Simulation summary

Within PBE, ordered SnS₀.₅Te₀.₅ (space group No. 8) (-1% uniaxial deformation along [100]) (remark: doubtful: the gap is so narrow that the bands may be crossed or inverted) is found to have a calculated direct gap Eg,dir of 0.116 eV.

AgReO4 (space group I41/a) was studied in PBEsol, where its calculated E_gap equals 1.80 eV.

rubidium platinum carbide (Rb₂PtC₂) (space group No. 164) was studied in AM05 (remark: without LO-TO splitting), where its highest Γ-point phonon frequency equals 1785 cm⁻¹. When it is measured, the highest zone-centre phonon is 1833 cm⁻¹ (powder, Raman).

Within PET-OMAD-S (machine-learned potential), ZrSi₂C₂Sn (space group No. 156) (remark: without LO-TO splitting) is found to have a highest Γ-point phonon frequency of 860 cm⁻¹.

Within r²SCAN, barium zinc nitride (Ba₂ZnN₂) (space group No. 139) ((100) plane strained biaxially by -3%, remaining dimensions unchanged) is found to have an average electron effective mass of 0.64 m_e.

WCoNiPdSi₈ (space group No. 160) was studied in PBE, where its calculated density equals 6.006 g cm⁻³, its mean nearest-neighbour (NN) spacing equals 2.375 Å, its unit cell dimension a equals 3.788 Å, its c equals 42.22 Å and its avg. NN distance at the W site (8 neighbors) equals 2.582 Å.

Within r2SCAN+rVV10, ordered PbS₀.₅Se₀.₅ (space group No. 129) is found to have a lowest q = 0 optical phonon frequency ν_opt (minus sign if imaginary) of 13.17 cm⁻¹.

Within r²SCAN, In₂GaN₂As (space group No. 156) is found to have a calculated E_gap of 0.00 eV.

orthorhombic CsPbBr3 (space group Pnma) (+1% uniaxial strain along [100]) was studied in HSEsol, where its calculated direct gap Eg,dir equals 3.777 eV.

Within LDA, cadmium manganese telluride (CdMnTe₂) (space group No. 164) (-1% uniaxial deformation along [0001]) is found to have an average volume per atom of 23.9 Å3/atom.

beta-HgS (space group F-43m) was studied in PW91, where its calculated E_gap equals 0.00 eV. Measurements on HgS (F-43m) find an optical gap of 0.54 eV (film, absorption edge from transmission and reflection).

Within PBEsol, Ca2Ta2O7 (space group Fd-3m) (+1.5% biaxial strain in the (111) plane) is found to have an average electron effective mass of 0.71 m_e.